When orthorhombic BeHgZnS3 (space group Imm2, no. 44) is calculated with DFT-HSE06, the calculated E_g is 2.34 eV.

We ran DSH on tetragonal gallium phosphate (space group I-4, no. 82) (+0.5% uniaxial deformation along [110]) and found that its calculated E_g is 9.85 eV. When unstrained GaPO4 (P3121) is measured, the band gap is 7.1 eV.